Calculated properties

EAM (force field) predicts that rhombohedral Al10CuTa [R-3, No. 148] (-2% uniaxial deformation along [0001]) (remark: doubtful: it relaxed to a cell whose proportions differ from the given one's by over 8%) has a strain energy per atom of 1.969 meV per atom and a uniaxial stress (tension positive) of -1.938 GPa.
DFT-PBE gives orthorhombic ordered AlP0.75As0.25 [Amm2, No. 38] a formation energy per atom of -0.62 eV per atom.
DFT (LDA) gives orthorhombic MgGe2O4 [Imma, No. 74] an electron effective mass of 0.55 m_e.
DFT-PBEsol gives orthorhombic Al5Cu4Ag3 [Cmm2, No. 35] an average volume per atom of 14.8 Å³/atom.
DFT-r2SCAN gives an atomically thin sheet of GeSb2SeTe3 (remark: doubtful) an ionization potential (IP) of 5.07 eV.
DFT-PBEsol predicts that orthorhombic CuSrOSe [Cmcm, No. 63] has a density of states within about 0.2 eV of the Fermi energy of 0.280 states/eV per atom, a Hill-averaged shear modulus GH of 21.56 GPa and a VRH-averaged elastic modulus E of 56.71 GPa.
GFN1-xTB (tight binding) gives rhombohedral V2Ti3CN4 [R-3m, No. 166] an elastic tensor component C44 of 114.3 GPa.
In experiments on unstrained FeAsS (P21/c), the volume is 14.62 Å³/atom (diffraction). PET-OMat-S (machine-learned potential) gives monoclinic FeAsS [P2_1/c, No. 14] ((100) biaxial strain, ε = -1.5%) an average volume per atom of 14.1 Å³/atom.
MACE-MPA-0 (machine-learned potential) predicts that orthorhombic ordered Hf0.75Zr0.25O2 [Amm2, No. 38] (+1% uniaxial deformation along [001]) has an average volume per atom of 11.5 Å³/atom.
MACE-MPA-0 (machine-learned potential) predicts that orthorhombic WVO5 [Pmn2_1, No. 31] has an average volume per atom of 13.5 Å³/atom.
In experiments on unstrained Cs4Au6S5 (P31m), the volume is 32.04 Å³/atom (diffraction). DFT-PBEsol predicts that Cs4Au6S5 [P31m] (+1.5% uniaxial strain along [0001]) has an average volume per atom of 32.4 Å³/atom.
rVV10 predicts that Cd3Sn2MgO6 [P4mm] has a formation energy per atom of -1.24 eV per atom.
SevenNet-l3i5 (machine-learned potential) predicts that orthorhombic ordered Ta0.5Nb0.5P [Imm2, No. 44] ((001) biaxial strain, ε = +1.6%) (remark: without LO-TO splitting) has a maximum zone-center phonon frequency (no LO-TO splitting) of 318 cm-1.
PET-MAD-S 1.6 (machine-learned potential) gives hexagonal NbNaS2 [P6_3/mmc, No. 194] ((10-10) biaxial strain, ε = -1.2%) (remark: without LO-TO splitting) a maximum zone-center phonon frequency (no LO-TO splitting) of 412 cm-1.
HSEsol gives rhombohedral ordered Zr0.8Hf0.2O2 [R-3m, No. 166] ((0001) biaxial strain, ε = -1%) a calculated minimum direct band gap of 5.364 eV.
DFT (LDA) gives monoclinic ScB7N8 [Cm, No. 8] (+1% uniaxial deformation along [010]) (remark: doubtful) a reciprocal of the direction-averaged inverse hole effective mass of 1.725 m_e.
DFT-PBEsol predicts that AgNaS [Cmcm] has an electron effective mass of 0.41 m_e.
DFT-PBE gives trigonal B3PAsSb [P3m1, No. 156] an aggregate shear-wave velocity VS of 4.766 km s⁻¹ and a θD from elastic constants of 637.0 K.
When CsPbBr3 (orthorhombic perovskite, Pnma) is measured, the bulk modulus is 17.5 GPa (300 K, high-pressure synchrotron powder XRD). vdW-DF2 gives cubic CsPbBr3 [Pm-3m] an incompressibility of 21 GPa.
DFT-r2SCAN gives tetragonal SnTiPb2O6 [I4mm, No. 107] ((001) biaxial strain, ε = +1.5%) a reciprocal of the direction-averaged inverse hole effective mass of 0.750 m_e.
DFT-PBE predicts that SiGe [P63mc] (-4.5% biaxial strain in the (0001) plane) has a lowest zone-center optical phonon frequency (negative if imaginary) of 50.12 cm-1.
PBE+U gives orthorhombic AlAuEu [Pnma, No. 62] a formation energy per atom of -0.64 eV per atom.
DFT-PBE gives trigonal Sn2InAu [P-3m1, No. 164] a density of states within about 0.2 eV of the Fermi energy of 0.371 states/eV per atom and an average Fermi velocity of 9.171 10⁵ m/s.
DFT (LDA) predicts that an atomically thin sheet of ordered SnS1.5Se0.5 (remark: doubtful) has an ionization potential (IP) of 6.42 eV.